Simulation summary

HSE06 hybrid DFT predicts that a neutral vacancy on the oxygen sublattice (site 5 of 7) in Nb2Mg2O7 (P-1, #2) (periodic cell with 44 atoms) has a calculated widest gap near the Fermi level of 2.923 eV and a calculated gap between filled and empty levels of 2.069 eV.

HSE06 hybrid DFT gives a neutral gallium antisite on the indium site (site 2 of 2) in Al3GaIn2Sb6 (P1, #1) (periodic cell with 36 atoms) a calculated widest gap near the Fermi level of 1.157 eV and a calculated gap between filled and empty levels of 1.157 eV.

HSE06 hybrid DFT predicts that Sc2GeSe4 (R3m, #160) has a calculated widest gap near the Fermi level of 0.393 eV and a calculated gap between filled and empty levels of 0.393 eV.

HSE06 hybrid DFT gives Hf substituting for La in tetragonal LaVO4 (I41/amd) (1 in 8) a calculated widest gap near the Fermi level of 4.298 eV and a calculated gap between filled and empty levels of 0.000 eV. When LaVO4 (P21/c) is measured, the optical gap is 3.4 eV (roughly, from a Tauc plot that assumes an indirect gap, at room temperature, by diffuse reflectance, on a polycrystal).

HISS predicts that ordered Sn0.375Si0.625 (Pm, #6) has a calculated widest gap near the Fermi level of 1.007 eV and a calculated gap between filled and empty levels of 1.007 eV.

DD-r2SCANH gives Sn4Ca3SrO12 (Pm, #6) a calculated widest gap near the Fermi level of 5.173 eV and a calculated gap between filled and empty levels of 5.173 eV.

HSE06 hybrid DFT gives a neutral Ag-on-Te antisite (site 1 of 2) in La5AgTe8 (I-4) (28-atom cell) a calculated widest gap near the Fermi level of 1.040 eV and a calculated gap between filled and empty levels of 0.000 eV.

r2SCAN meta-GGA gives P substituting for Se in chalcopyrite AgGaSe2 (I-42d) (1 in 16) a calculated widest gap near the Fermi level of 0.690 eV and a calculated gap between filled and empty levels of 0.067 eV. As measured, undoped AgGaSe2 (I-42d) has a band gap of 1.81 eV (298 K, direct).

B1WC predicts that a platinum substitutional on silicon in β-Y2Si2O7 (substituted fraction x = 1/6) has a calculated widest gap near the Fermi level of 2.518 eV and a calculated gap between filled and empty levels of 2.518 eV.

rev-vdW-DF2 gives a thallium substitutional on indium (site 2 of 2) in InKBr3 (P-3, #147) (substituted fraction x = 1/8) a calculated widest gap near the Fermi level of 1.858 eV and a calculated gap between filled and empty levels of 1.858 eV.

DD-PBE0 gives β-Ga2Se3 (Cc) a calculated widest gap near the Fermi level of 2.018 eV and a calculated gap between filled and empty levels of 2.018 eV. In the lab, it shows a band gap of 1.98 eV (β, 300 K, indirect, optical absorption).

vdW-DF-C09 gives Au substituting for Hg in Hg3AsS4Br (P63mc) (1 in 12) a calculated widest gap near the Fermi level of 1.341 eV and a calculated gap between filled and empty levels of 0.000 eV. In experiments on Hg3AsS4Br (P63mc), the optical gap is 2.43 eV (taken as an indirect gap, at room temperature, from a Tauc plot of absorption, on a single crystal).

GW (G0W0@PBE) gives a calcium substitutional on barium in Ti3SrBa2O9 (Cm, #8) (substituted fraction x = 1/4) a calculated widest gap near the Fermi level of 3.575 eV and a calculated gap between filled and empty levels of 3.575 eV.

HSE06 hybrid DFT predicts that Zn substituting for In (next to 4 As) in In3Ga3As5Sb (Pmm2) (1 in 6) has a calculated widest gap near the Fermi level of 0.549 eV and a calculated gap between filled and empty levels of 0.000 eV.

GFN1-xTB (tight binding) predicts that Ti3GeO8 (P2, #3) has a calculated widest gap near the Fermi level of 1.917 eV and a calculated gap between filled and empty levels of 1.917 eV.

AM05 gives a nickel substitutional on platinum in SnPtLaLi (F-43m, #216) (substituted fraction x = 1/8) a calculated widest gap near the Fermi level of 0.591 eV and a calculated gap between filled and empty levels of 0.591 eV.

r2SCAN+rVV10 predicts that Bi substituting for Nb in tetragonal YNbO4 (I41/a) (1 in 8) has a calculated widest gap near the Fermi level of 2.396 eV and a calculated gap between filled and empty levels of 2.396 eV. Measurements on undoped YNbO4 (monoclinic fergusonite, C2/c) find a band gap of 4.56 eV (powder, 300 K, diffuse reflectance).

HSE06 hybrid DFT gives an aluminum substitutional on tin in SnTiS4 (P2221, #17) (substituted fraction x = 1/4) (remark: doubtful) a calculated widest gap near the Fermi level of 1.284 eV.

r2SCAN meta-GGA predicts that an indium substitutional on strontium in Al4SrO7 (C2/c, #15) (substituted fraction x = 1/4) has a calculated widest gap near the Fermi level of 2.124 eV and a calculated gap between filled and empty levels of 0.485 eV. In the lab, Al4SrO7 (C2/c) shows an optical gap of 5.11 eV (powder, doped with 15% Dy3+, combustion synthesis, UV absorption).

DFT-LDA predicts that Pb5SnSSe5 (P1) has a calculated widest gap near the Fermi level of 0.232 eV and a calculated gap between filled and empty levels of 0.232 eV.

DFT (PBEsol) predicts that In substituting for Ge (site 1 of 2) in BeZnGe2As4 (I-4) (10% In) has a calculated widest gap near the Fermi level of 0.605 eV and a calculated gap between filled and empty levels of 0.000 eV.

HSE06 hybrid DFT predicts that a neutral gallium antisite on the lithium site (site 2 of 2) in GaInLi2Te4 (I-4, #82) (periodic cell with 40 atoms) (remark: doubtful) has a calculated widest gap near the Fermi level of 1.228 eV.

r2SCAN+SOC gives MgB4 (Pnma) a calculated widest gap near the Fermi level of 0.453 eV and a calculated gap between filled and empty levels of 0.453 eV.

DFT (PBEsol) gives a neutral Na-on-Be antisite in NaBeP (P63/mmc) (54-atom cell) a calculated widest gap near the Fermi level of 0.718 eV and a calculated gap between filled and empty levels of 0.000 eV.

RS-DDH gives Zn3PBrI2 (Pm) a calculated widest gap near the Fermi level of 3.017 eV and a calculated gap between filled and empty levels of 3.017 eV.

DFT-LDA predicts that MoLiS2 (P-1, #2) has a calculated widest gap near the Fermi level of 0.973 eV and a calculated gap between filled and empty levels of 0.973 eV.

r2SCANh gives a manganese substitutional on iron in FeMgLiO3 (C2, #5) (substituted fraction x = 1/8) a calculated widest gap near the Fermi level of 2.260 eV, a calculated gap between filled and empty levels of 2.260 eV, a net spin moment of the cell of 1 μB and a largest spin moment on one atom of 4.098 μB.

HSE06 hybrid DFT gives Cs4HClBr2 (P2/m, #10) a calculated widest gap near the Fermi level of 4.191 eV and a calculated gap between filled and empty levels of 4.191 eV.

r2SCAN+D3(BJ)-ATM predicts that a tin substitutional on gallium in GaAuS2 (Cc, #9) (substituted fraction x = 1/8) (remark: doubtful) has a calculated widest gap near the Fermi level of 0.772 eV.

HSE06 hybrid DFT predicts that a germanium substitutional on phosphorus in β′-NiLiPO4 (substituted fraction x = 1/6) (remark: doubtful: the run may have ended in a false, metastable or unconverged electronic or spin state) has a calculated widest gap near the Fermi level of 2.515 eV, a calculated gap between filled and empty levels of 1.867 eV, a net spin moment of the cell of 13 μB and a largest spin moment on one atom of 2.137 μB. When undoped NiLiPO4 (Pnma) is measured, the optical gap is 5.1 eV (powder, main absorption edge in diffuse reflectance).

HSE06 hybrid DFT gives a neutral vacancy on the fluorine sublattice in KBrF4 (I4/mcm, #140) (periodic cell with 24 atoms) (remark: doubtful) a calculated widest gap near the Fermi level of 2.738 eV.

HSE12 predicts that SrLiP (P4/nmm, #129) has a calculated widest gap near the Fermi level of 1.776 eV and a calculated gap between filled and empty levels of 1.776 eV.